crystal & space group & case & measured & functional & result \\
\hline
triclinic Mo2S5 & P1 & - & - & r²SCAN+rVV10 & V/N 19.9 Å^3/atom \\
rhombohedral NbLuO3 & R-3 & - & - & r²SCAN & ΔEf -3.13 eV atom⁻¹ \\
Ru2FeSi & Fm-3m & - & - & r²SCAN & computed electronic band gap 0.00 eV \\
LiNbO3-type ScFeO3 & - & - & ordered moment = 3.71 μB (for Fe, 5 K, neutron powder diffraction) & HSE06 & maximum local magnetic moment 3.94 Bohr magnetons; saturation magnetic polarisation Js 0.00 T; FM stabilisation energy against the most favourable competing order -155 meV per magnetic atom \\
monoclinic Y4Ge & P21/c & - & - & r²SCAN & maximum local magnetic moment 0.37 Bohr magnetons; saturation magnetic polarisation Js 0.15 T; magnitude of the spin polarization at the Fermi level 32 % \\
monoclinic Sn2VO6B & P21 & - & - & r²SCAN+rVV10 & ΔEf -2.12 eV atom⁻¹ \\
NaLaFeTcO6 & P21/m & - & - & r²SCAN+U & ΔEf -2.32 eV atom⁻¹ \\
hexagonal FeScC2 & P63/mmc & double counting: fixed, bands: pbesol, kelvin: 300 & - & PBEsol+DMFT at 300 K with a fixed double counting & DMFT magnetic-ion character of the band-edge states (lesser of the two edge values, 0 if there is no gap or a broad band defines it) 0.00 % \\
monoclinic Sn2AgHf & C2 & no spin & - & r²SCAN & ΔEf -0.14 eV atom⁻¹ \\
trigonal Ni6Co6H5 & P-3m1 & - & - & r²SCAN & ΔEf 0.01 eV atom⁻¹ \\
orthorhombic Mn2CaF6 & Ccce & double counting: following, bands: r2scan, kelvin: 600 & - & r²SCAN+DMFT at 600 K, paramagnetic & paramagnetic DFT+DMFT gap 6.7 eV; largest PM-state long-lived site magnetic moment along one axis calculated with DMFT 4.93 Bohr magnetons; largest instantaneous local magnetic moment along one axis from DMFT 4.94 Bohr magnetons \\
cubic Nb2Y2O7 & Fd-3m & bands: r2scan, kelvin: 600 & - & r²SCAN+DMFT on the frontier bands at 600 K & single-axis instantaneous local moment (frontier-band DMFT) 0.99 Bohr magnetons \\
AlRhO3 & P63/mmc & - & - & r²SCAN & ΔEf -2.12 eV atom⁻¹ \\
monoclinic GaAuPd2O5 & P21/m & - & - & r²SCAN & V/N 12.3 Å^3/atom \\
trigonal BeMn6Nb6Si3As2 & P321 & - & - & r²SCAN & maximum local magnetic moment 3.10 Bohr magnetons; saturation magnetic polarisation Js 0.00 T; magnitude of the spin polarization at the Fermi level 0.00 %; FM stabilisation energy against the most favourable competing order -59 meV per magnetic atom \\
Pd3InAs3 & Cm & - & - & r²SCAN+rVV10 & ΔEf -0.32 eV atom⁻¹ \\